DFT results

r2SCAN+U predicts that monoclinic MoGdO<sub>4</sub> in C2/c has a net spin moment of 0.00 μB/atom.

DFT (r2SCAN) gives cubic Pt<sub>6</sub>Ca<sub>2</sub>B in Fm-3m a net spin moment of 0.00 μB/atom.

DFT (r2SCAN) predicts that trigonal LaSr<sub>2</sub>O<sub>3</sub> in P-3m1 has a net spin moment of 0.00 μB/atom.

DFT (r2SCAN) gives Sc2TcAg in Fm-3m a net spin moment of 0.00 μB/atom.

DFT (r2SCAN) gives chalcopyrite zinc tin diphosphide an aa component of the lattice thermal conductivity tensor at 300 K (BTE with r2SCAN force constants) of 37.87 W/m·K, a b-axis κ<sub>l</sub> at T = 300 K obtained by solving the BTE with the r²SCAN functional of 37.87 W/m·K, a c-axis lattice thermal conductivity at 300 K from the Boltzmann transport equation with r2SCAN of 38.85 W/m·K, a mean free path above which phonons carry half of the heat at 300 K (Boltzmann transport, r²SCAN) of 415.1 nm, a directionally averaged lattice thermal conductivity κ<sub>l</sub> at 300 K for a monoisotopic composition (Peierls–Boltzmann equation, r2SCAN) of 43.63 W/m·K and a relative weight of four-phonon processes in the scattering of heat-conducting phonons at 300 K (r2SCAN Boltzmann transport) of 14.5 %. As measured, it has a thermal conductivity of 4.2 W/(m K) (polycrystal, 300 K, flash thermal diffusivity).

hybrid DFT (HSE06) gives hexagonal W<sub>2</sub>VCsS<sub>6</sub> in P-62m a calculated E<sub>gap</sub> of 1.68 eV.

DFT (r2SCAN) gives tetragonal AlNbO<sub>4</sub> (aluminum orthoniobate) in I4<sub>1</sub>md a clamped-ion permittivity ε<sub>∞</sub> computed with the r2SCAN functional of 4.77.

DFT (r2SCAN) predicts that tetragonal Nb<sub>2</sub>Ti<sub>3</sub>AlN<sub>3</sub> in P4/mmm has a calculated density of 6.00 g/cm³, an E<sub>hull</sub> (compound itself excluded from the hull) of 64 meV per atom, a crystal binding energy relative to isolated atoms of 6.33 eV per atom and a DOS(E<sub>F</sub>) of 0.49 per eV per atom.

r2SCAN+U predicts that monoclinic Ni<sub>3</sub>Mg<sub>2</sub>O<sub>8</sub> in C2/m has a calculated direct gap E<sub>g</sub>^dir of 1.50 eV.

r2SCAN, from the elastic constants gives zircon-type tantalum orthoborate a polycrystalline longitudinal sound velocity of 8.12 km/s, a transverse elastic wave velocity v<sub>t</sub> of the polycrystalline material of 4.63 km/s and a Debye temperature (T<sub>D</sub>) derived from the elastic tensor of 732 K.

DFT (r2SCAN) gives tetragonal GeAs<sub>2</sub> (germanium diarsenide) in P-42<sub>1</sub>m an E<sub>form</sub> of -0.04 eV per atom.

DFT (r2SCAN) predicts that SmNiB4 in Cmmm has a Drude plasma frequency calculated with r2SCAN of 3.55 eV, a ρ(300 K) for 8 nm × 8 nm wire from r2SCAN of 34.2 μΩ·cm, a r2SCAN electron-phonon resistivity at 77 K in the Ziman approximation of 1.62 μΩ·cm, a Drude relaxation time at 300 K (r2SCAN) of 13.5 fs, a temperature coefficient of resistivity (TCR) due to electron-phonon scattering at 300 K of 0.514 % per K and a ρ<sub>max</sub>/ρ<sub>min</sub> over crystal directions in r2SCAN of 1.64.

DFT (PBEsol) predicts that hexagonal InHfScN in P-6m2 has a square-wire resistivity ρ (w = 8 nm, T = 300 K) of 16.1 μΩ·cm.

DFT (r2SCAN) gives triclinic BiLa<sub>2</sub>Rb<sub>4</sub>SbF<sub>16</sub> in P1 a compression modulus of 44 GPa.

DFT (r2SCAN) gives a (20-23) slab of hexagonal Nb<sub>4</sub>As<sub>3</sub>N in P6<sub>3</sub>/mmc a surface energy σ of 1.86 J/m^2.

r2SCAN+U predicts that orthorhombic VMgSiO<sub>4</sub> in Imma has a max. atomic moment of 2.14 Bohr magnetons, a magnetic polarization J of 0.00 T and a ferromagnetic stabilization energy relative to the lowest competing magnetic order of -238 meV per magnetic atom.

DFT (r2SCAN) gives cubic Ta<sub>4</sub>BaK<sub>3</sub>O<sub>12</sub> in Im-3m a calculated density of 7.49 g/cm³, an E<sub>hull</sub> (compound itself excluded from the hull) of 0 meV per atom, a crystal binding energy relative to isolated atoms of 6.53 eV per atom and a DOS(E<sub>F</sub>) of 0.15 per eV per atom.

r2SCAN+rVV10 gives In3AsSe6 in P-1 a calculated density of 5.44 g/cm³, an E<sub>hull</sub> (compound itself excluded from the hull) of 35 meV per atom and a crystal binding energy relative to isolated atoms of 3.23 eV per atom.

r2SCAN+rVV10 gives trigonal Mg<sub>4</sub>Te<sub>3</sub>S in P3m1 a hydrostatic piezoelectric charge coefficient of 1.1 pC/N, a minimum principal strain per unit electric field along the polar axis of -4.9 pC/N, a max. piezoelectric shear coefficient d<sub>shear</sub> of 16.1 pC/N and a largest squared coupling factor of the thickness-shear mode of 5.7 %.

r2SCAN+rVV10 predicts that cubic PtSiS in P2<sub>1</sub>3 has a compression modulus of 165 GPa.

DFT (r2SCAN) gives monoclinic IrCdSr<sub>2</sub>O<sub>6</sub> in P2<sub>1</sub>/c a calculated E<sub>gap</sub> of 0.87 eV.

DFT (r2SCAN) gives a (10-11) slab of rhombohedral Mg<sub>2</sub>YLa<sub>2</sub> in R-3m a work function φ of 3.25 eV.

DFT (r2SCAN) gives orthorhombic MgScB<sub>4</sub> in Pmmm a calculated density of 3.18 g/cm³, an E<sub>hull</sub> (compound itself excluded from the hull) of -4 meV per atom, a crystal binding energy relative to isolated atoms of 5.63 eV per atom and a DOS(E<sub>F</sub>) of 0.19 per eV per atom.

r2SCAN+rVV10 gives hexagonal NbTaHg<sub>2</sub>H<sub>2</sub>S<sub>4</sub> in P-6m2 a compression modulus of 47 GPa.